Calculated properties

monoclinic AgTeTl (space group P2₁/m, #11) | r²SCAN+rVV10 | density 8.82 g/cm³ | cohesive energy 2.91 eV/atom
cubic IK₂LaO₆ (space group Fm3̄m, #225) | GGA-PBE | formation energy -1.66 eV per atom
LaI3 (space group P-62m) | GGA-PBEsol | magnetic moment 0.00 μB per atom
hexagonal lithium calcium borate (space group P6̄, #174) | HSE | calculated band gap 6.11 eV
orthorhombic BaSe₂TeZr (space group Pnma, #62) | HSE | calculated band gap 0.56 eV
beta-divanadium pentoxide (space group P2₁/m, #11) | r²SCAN+U | lowest optical vibration at Γ 89 cm⁻¹ | highest vibration at Γ, without the longitudinal shift 1102 cm⁻¹; vs experiment: highest zone-centre phonon 1017 cm⁻¹ (powder, Raman spectroscopy)
rhombohedral barium chromate(V) (space group R3̄m, #166) | GGA-PBE | formation energy -2.52 eV per atom
monoclinic FO₄PbRe (space group P2₁, #4) | HSE | calculated least direct gap 4.86 eV
Ce2Pt3Si5 (space group Ibam) | r²SCAN | formation energy -1.04 eV per atom
monoclinic MnNi₃O₅ (space group P2₁/m, #11) | a learned potential, on a structure that the potential relaxed and DFT didn't | volume by a learned potential, on a structure that it relaxed and DFT didn't 9.66 Å³ per atom | formation energy by a learned potential, on a structure that it relaxed and DFT didn't -1.384 eV per atom | energy above rivals by a learned potential, on a structure that it relaxed and DFT didn't 89 meV per atom
Rb2MnI6 (space group Fm-3m) | GGA-PBE | volume 42.1 Å³ per atom
La3SnSe3 (space group I4/mmm) | r²SCAN+rVV10 | calculated band gap 0.00 eV
orthorhombic lithium hexafluorostannate (space group Fddd, #70) | r²SCAN | formation energy -2.95 eV per atom
SnAs2O7 (space group C2) | r²SCANh | calculated least direct gap 4.29 eV | calculated band gap with spin-orbit coupling 4.29 eV | density 4.77 g/cm³ | energy above competing phases 21 meV/atom
Cs2Rh3Hg2Pb5 (space group P6/mmm) | r²SCAN | magnetic moment 0.00 μB per atom
iodide of Millon's base (Hg₂IN) | r²SCAN (remark: the crystal is unstable) | energy given off on taking up O2 4.64 eV per molecule